1. Li2BeSnSe4 in I-4, at 1 GPa: DD-r²SCANH calculated band gap 3.32 eV
2. CaScMn2Ge2 in P-3m1: optB86b-vdW+SOC calculated band gap 0.00 eV
3. TaRu2Al5 in No. 139, at 6 GPa: rev-vdW-DF2 calculated band gap 0.00 eV
4. Hf3TiO8 in No. 115: HSE06 calculated band gap 3.81 eV
5. Pb2Zn2S3Te in No. 38: HSE12 calculated band gap 1.15 eV
6. ScNi4In in F-43m: PBEsol calculated band gap 0.00 eV
7. KTlZn2As2 in P-3m1: DD-r²SCANH calculated band gap 1.08 eV
8. B2 PdAl in No. 221, +1.6% biaxial strain in the (001) plane: HSE06 calculated band gap 0.00 eV
9. Ti3C2Si in P63/mmc, at 1.5 GPa: r2SCAN calculated band gap 0.00 eV; vs lab value: Ti3C2Si (P63/mmc) at ambient pressure: band gap 0 eV (a metal, no gap)
10. C26H26S2 in No. 2, at 4 GPa: HSE06+D3(BJ) (remark: doubtful: the cell isn't fully relaxed) calculated band gap 2.83 eV
11. CrAu5 in No. 6: HSEsol calculated band gap 0.00 eV
12. Al7As4Sb3 in No. 146, +2.4% uniaxial strain along [0001]: DD-RSH-CAM calculated band gap 1.82 eV; vs lab value: Al7As4Sb3 (alloy, F-43m): band gap 1.64 eV (film, photocurrent spectrum)
13. Mo2SSe2Te in P3m1: r²SCAN+rVV10 calculated band gap 0.56 eV
14. FeRh4AuGa2 in No. 123, -1.5% biaxial strain in the (001) plane: HSE06 calculated band gap 0.00 eV
15. potassium hexafluorophosphate in No. 148: PBEsol calculated band gap 7.27 eV
16. Hf3ZrS8 in No. 166: LDA calculated band gap 0.86 eV
17. KCO2H in No. 63, +1% biaxial strain in the (100) plane: HSE06 calculated band gap 6.17 eV
18. Ba2LaRuO6 in No. 148: PBE0 calculated band gap 3.09 eV
19. C10H6O6 in C2/c, at 1.5 GPa: optB88-vdW calculated band gap 2.22 eV
20. Sc4Hf2TlIn in P4/mmm: HSE12s calculated band gap 0.00 eV
21. ScPd6Sb in No. 123, +2.4% biaxial strain in the (100) plane: LAK calculated band gap 0.00 eV
22. Zr2ZnAl in No. 123: SOGGA calculated band gap 0.00 eV
23. C2N4O4Se3 in No. 15: rVV10 calculated band gap 0.89 eV
24. MgCdSe2 in P3m1: HSE06@PBE calculated band gap 2.20 eV